At the rVV10 level, orthorhombic GeS (#62) (+0.8% uniaxial strain parallel to [001]) shows a calculated band gap of 1.33 eV. In the lab, unstrained GeS (Pnma) shows a band gap of 1.6 eV. At the HSE06 level, YAgSSe (Cmm2) shows a calculated band gap of 1.88 eV. According to SCAN0, ZrCoAs (F-43m) (-2.4% biaxial strain in the (001) plane) has a calculated band gap of 2.74 eV. At the PBEsol level, CuIn2 (P4/nmm) (on the lattice of AuIn2) shows a calculated band gap of 0.00 eV. According to mBEEF, Be₂MgCdSe₄ (#82) has a calculated band gap of 3.14 eV. At the r2SCAN+D3(BJ)-ATM level, Cd8S6TeSe (Pm) (on the lattice of Hg8S6TeSe) shows a calculated band gap of 1.34 eV. According to HSE06, CuZnGa (#189) has a calculated band gap of 0.00 eV. According to HSE03, NbSiAs (#129) (-3% (110) biaxial strain) has a calculated band gap of 0.00 eV. Measurements on unstrained NbSiAs (PbFCl type, P4/nmm) find a band gap of 0 eV (a metal, no gap). At the r2SCAN level, Cd₃HgSTe₃ (#160) shows a calculated band gap of 0.22 eV. At the MGGAC level, Co₃Si (#221) ((111) biaxial strain, ε_∥ = +1.5%, ε_⊥ = 0) shows a calculated band gap of 0.00 eV. In experiments on unstrained Co3Si (phase not stated), the band gap is 0 eV (metallic, no gap). According to HSE06, Sc₃RuPt₂ (#123) has a calculated band gap of 0.00 eV. According to HSE06, TeO3 (R-3c) (-3% biaxial strain in the (0001) plane, other dimensions held) has a calculated band gap of 3.40 eV. In the lab, unstrained TeO3 (VF3-type rhombohedral (phase I, beta-TeO3), R-3c) shows a band gap of 3.25 eV (powder).